First-principles data

compound & space group & system & functional & calculated E_gap [eV] & measured \\
\hline
tetragonal Hf2 La1 Ni1 & No. 123 & - & HISS+SOC & 0.00 & - \\
KHO & P21 & - & DFT-HSE06 & 5.60 & - \\
PdCoO2 delafossite & - & +1.2% shear strain between [11-20] and [1-100] & DFT-r2SCAN & 0.00 & unstrained PdCoO2 (R-3m): band gap = 0 eV (a metal, no gap) \\
monoclinic Au1 I4 Tl1 & No. 12 & - & DFT-HSE06 & 0.92 & - \\
CaC2-type BaO2 & - & +3% shear strain between [001] and [110] & GLLB-SC & 5.36 & - \\
orthorhombic B4 V1 Zr2 & No. 71 & -2.4% biaxial strain in the (001) plane & r2SCAN+rVV10 & 0.00 & - \\
rhombohedral Co4 Nb3 Zn1 & No. 166 & on the lattice of Cr3Co4Zn & DFT-HSE06 & 0.00 & - \\
cubic Cr1 N4 Ti3 & No. 221 & - & WC & 0.00 & - \\